Computed values

| Compound | Symmetry | System | Method | Remark | Result | observed |
|---|---|---|---|---|---|---|
| ZrRb₂Br₆ | Fm3̄m | using the Rb₂ZrCl₆ cell parameters | HSE06 | - | calculated smallest direct gap 3.738 eV | - |
| BCl3 | P63/m | - | PBEsol+D3(BJ) | - | lowest optical phonon at the zone centre (negative if imaginary) 40.99 cm⁻¹ | - |
| SnPb₂S₃ | P3̄m1 | - | mBJ | doubtful | mean electron effective mass 0.19 electron masses | - |
| In₂Cu₂IrPdZr₂ | P4̄m2 | - | LDA | - | calculated band gap 0.0 eV | - |
| InVO4 | F-43m | on the lattice of InTaO4 | r2SCAN | - | lowest optical phonon at the zone centre (negative if imaginary) 143.4 cm⁻¹ | - |
| NbYO₄ | Cmcm | - | MACE-MPA-0 (machine-learned potential) | - | volume 17 Å³ per atom | NbYO4 (C2/c): volume 12.36 Å³/atom (diffraction) |
| BaAs₂P | C2/m | - | PBEsol | - | lowest optical phonon at the zone centre (negative if imaginary) 52.86 cm⁻¹ | - |
| ZnGa₃Ir₄ | P4/mmm | - | r2SCAN | - | resistivity from phonons at 300 K (in the basal plane) 4.777 μΩ cm; resistivity from phonons at 300 K (along c) 5.648 μΩ cm; electron-phonon coupling constant λ 0.145; electrons' mean free path at 300 K 36.86 nm | - |
| Sn2Ge2RuP4 | P1 | - | LAK | - | mean electron effective mass 0.24 electron masses | - |
| SnNiGe | F4̄3m | - | PBEsol | without LO-TO splitting | highest zone-center phonon frequency 189 cm⁻¹ | - |
| MgRaPH | P3m1 | using the RaMgAsH cell parameters | PBEsol | - | calculated band gap 1.7 eV | - |
| In₂Cu₂Co₂TiZr | P4̄m2 | (110) biaxial strain, ε_∥ = +1.6%, ε_⊥ = 0 | PBEsol | - | calculated band gap 0.0 eV | - |
| RhMoZrHf | P4mm | - | HSE06 | - | volume 18 Å³ per atom | - |
| AgZr₅ | P4/mmm | - | LDA | - | density of states within about 0.2 eV of the Fermi level 1.129 states/eV per atom | - |
| InNi₂CuSb | P3m1 | - | PBEsol | - | lowest optical phonon at the zone centre (negative if imaginary) 94.24 cm⁻¹; resistivity from phonons at 300 K (in the basal plane) 8.236 μΩ cm; resistivity from phonons at 300 K (along c) 22.69 μΩ cm; electron-phonon coupling constant λ 0.212; electrons' mean free path at 300 K 12.84 nm | - |
| Au₂Pd₃Y | Cmmm | - | MS-PBEl | - | density of states within about 0.4 eV of the Fermi level 0.531 states/eV per atom | - |